DFT results

beta-CdTeO₃ [Pnma] | vdW-DF-cx | formation energy: -1.17 eV/atom [expt.: CdTeO3 (phase not stated): formation enthalpy = -645.6 kJ/mol (crystalline)]
CuSCN [Pbca] | vdW-DF2 | mean atomic volume: 18.1 Å^3/atom [expt.: volume = 16.53 Å³/atom (diffraction)]
Rb2In2(Te4O10)(TeO3)2 [P-1], on the r2SCAN structure | HSE06 with spin-orbit coupling | calculated lowest direct bandgap: 4.37 eV
monoclinic P₂Se₅ [P2₁/c] | r2SCAN+rVV10 | calculated lowest direct bandgap: 1.35 eV
Pb5Ge3O11 [P3] | PBE0 | calculated energy band gap: 4.38 eV [expt.: band gap = 3.2 eV (single crystal, approximate)]
niggliite (PtSn) | vdW-DF2 | mean atomic volume: 23.3 Å^3/atom [expt.: volume = 19.91 Å³/atom (diffraction)]
fluorapatite (Ca₅(PO₄)₃F) | B3LYP | calculated energy band gap: 7.64 eV
Eu₃Fe₅O₁₂ garnet | PBE0 | modulus of elasticity in shear (isotropic): 77.5 GPa | polycrystalline Young's modulus E: 200 GPa | Poisson's ratio of a randomly oriented polycrystal: 0.292 | c11: 268 GPa | c12: 107 GPa | c13: 107 GPa [expt.: shear modulus = 74.5 GPa (garnet, 298 K, Hill average of single-crystal stiffnesses), Young's modulus = 192.6 GPa (garnet, 298 K, Hill average of single-crystal stiffnesses), Poisson's ratio = 0.293 (garnet, 298 K, Hill average of single-crystal stiffnesses), C11 = 251 GPa (ultrasonic velocities), C12 = 107 GPa (garnet, single crystal, 300 K)]